First-principles data

We ran HSE06 on In$_{3}$GaAlP$_{5}$ (space group Cm, No. 8) (P = 4 GPa) and found that its calculated smallest direct gap is 2.302 eV.

When Li$_{2}$Cd$_{2}$PSb (space group R3m, No. 160) is calculated with PBEsol0, the calculated smallest direct gap is 0.950 eV.

We ran SCAN+rVV10 on GaAl$_{6}$P$_{4}$As$_{3}$ (space group R3m, No. 160) and found that its calculated smallest direct gap is 1.939 eV.

When Al$_{4}$As$_{3}$Bi (space group P$\bar{4}$3m, No. 215) (using the Ga$_{4}$As$_{3}$Bi cell parameters) is calculated with QSGW, the calculated smallest direct gap is 1.150 eV.

When CaGeO$_{3}$ perovskite (space group Pnma, No. 62) is calculated with r2SCAN+D3(BJ), the calculated smallest direct gap is 3.068 eV.

When LaAlTa$_{2}$O$_{8}$ (space group Cmmm, No. 65) is calculated with HSE06, the calculated smallest direct gap is 4.233 eV.

When unstrained BaO (NaCl type, Fm-3m) is measured, the smallest direct gap is 3.98 eV (single crystal, 2 K, direct gap at X point). We ran HSE06 on NiAs-type BaO (space group P6$_{3}$/mmc, No. 194) (under uniaxial strain of +1.2% in the [1$\bar{1}$00] direction) and found that its calculated smallest direct gap is 3.825 eV, its energy relative to the unstrained cell is 0.704 meV/atom and its uniaxial stress, positive in tension is 0.926 GPa.

We ran HSE06+D3 on AuNCO (space group Cmcm) (on the lattice of AgNCO) (remark: doubtful: it relaxed to a cell whose proportions differ from the given one's by over 8%) and found that its calculated smallest direct gap is 2.244 eV.

When SrBe2P2 (space group P-3m1) is calculated with r2SCAN, the calculated smallest direct gap is 1.430 eV.

When AsP$_{3}$O$_{4}$F$_{4}$ (space group P1, No. 1) is calculated with r2SCAN+D3(BJ), the calculated smallest direct gap is 4.383 eV.

We ran HSE06 on Ag2ZnSnS4 (space group I-42m) (+1.5% biaxial strain in the (001) plane) and found that its calculated smallest direct gap is 1.349 eV, its energy relative to the unstrained cell is 1.970 meV/atom and its mean in-plane stress, positive in tension is 0.894 GPa.

We ran r2SCAN on KMgAgTe$_{2}$ (space group I$\bar{4}$m2, No. 119) and found that its calculated smallest direct gap is 2.036 eV.

Measurements on unstrained MoTe2 (P63/mmc) find a smallest direct gap of 1.06 eV (spectroscopic ellipsometry). When 2H-MoTe$_{2}$ (space group P6$_{3}$/mmc, No. 194) (under uniaxial strain of -1% in the [11$\bar{2}$0] direction) is calculated with RS-DDH, the calculated smallest direct gap is 1.310 eV.

We ran r2SCAN on Ag$_{4}$TiS$_{4}$ (space group I$\bar{4}$2m, No. 121) (using the Ag$_{4}$TiSe$_{4}$ cell parameters) and found that its calculated smallest direct gap is 1.855 eV.

We ran HSE06 on BaSrTiS$_{4}$ (space group P2$_{1}$/m, No. 11) and found that its calculated smallest direct gap is 3.219 eV.

We ran SCAN+rVV10 on BaScSiF (space group P4/nmm, No. 129) (-1.5% biaxial strain parallel to (100)) and found that its calculated smallest direct gap is 0.789 eV.

We ran r2SCAN on Pb$_{2}$SbBr (space group R$\bar{3}$m, No. 166) (remark: doubtful: the gap is so narrow that the bands may be crossed or inverted) and found that its calculated smallest direct gap is 0.050 eV.

We ran AK13 on Sc$_{2}$AlF$_{9}$ (space group P$\bar{3}$m1, No. 164) and found that its calculated smallest direct gap is 6.968 eV.

When Li$_{3}$Sc$_{3}$Ag$_{3}$Al$_{2}$Ga (space group Imm2, No. 44) is calculated with SCAN0, the calculated smallest direct gap is 0.881 eV.

In the lab, unstrained BeSe (zincblende, F-43m) shows a smallest direct gap of 5.5 eV (direct gap at zone centre). We ran LDA on B3 BeSe ([001]–[110] shear strain: +1.12%) and found that its calculated smallest direct gap is 3.943 eV.

We ran AM05 on YOH (space group R$\bar{3}$m, No. 166) and found that its calculated smallest direct gap is 3.579 eV.

When Cu$_{2}$HgSiSeTe$_{3}$ (space group Cm, No. 8) (under uniaxial strain of -1.2% in the [100] direction) is calculated with AM05 (remark: doubtful: the gap is so narrow that the bands may be crossed or inverted), the calculated smallest direct gap is 0.079 eV.

When unstrained CuNbO3 (C2/m) is measured, the smallest direct gap is 2.09 eV (powder, diffuse reflectance). We ran LDA on CuNbO3 (space group C2/m) (+2% biaxial strain in the (001) plane) and found that its calculated smallest direct gap is 1.219 eV.

We ran revM11 on Na$_{2}$SrSnBr$_{6}$ (space group R3, No. 146) (using the Na$_{2}$CaSnBr$_{6}$ cell parameters) and found that its calculated smallest direct gap is 8.648 eV.

When cubic RbMgCl$_{3}$ (+0.5% biaxial strain parallel to (110)) is calculated with PBEsol, the calculated smallest direct gap is 4.621 eV.

When MgAg2SiSe4 (space group I-4) (on the lattice of MgAg2SiS4) is calculated with HSE06, the calculated smallest direct gap is 2.733 eV.

When AlGa$_{3}$P$_{2}$As$_{2}$ (space group P3m1, No. 156) (P = 4 GPa) is calculated with WC, the calculated smallest direct gap is 0.948 eV.

Experiment gives GeO2 (rutile, P42/mnm) an optical gap of 5.35 eV (direct-allowed transition). When GeO$_{2}$ (space group I$\bar{4}$, No. 82) is calculated with evGW@r2SCAN, the calculated smallest direct gap is 7.801 eV.

We ran HISS+SOC on Cd$_{3}$ZnSTe$_{3}$ (space group P3m1, No. 156) and found that its calculated smallest direct gap is 1.189 eV and its hole mass (harmonic mean over directions) is 0.254 m_e.

We ran evGW0@r2SCAN on SrLiSb (space group P$\bar{6}$m2, No. 187) and found that its calculated smallest direct gap is 1.974 eV.

In experiments on In0.5Ga0.5N (alloy, wurtzite, P63mc), the band gap is 1.75 eV (film, 295 K, optical absorption). When InGaN$_{2}$ (space group R3m, No. 160) (-1% biaxial strain parallel to (0001)) is calculated with HLE17, the calculated smallest direct gap is 0.628 eV.

We ran DSH on LiK$_{2}$Rb$_{2}$F$_{5}$ (space group C2/m, No. 12) and found that its calculated smallest direct gap is 11.87 eV.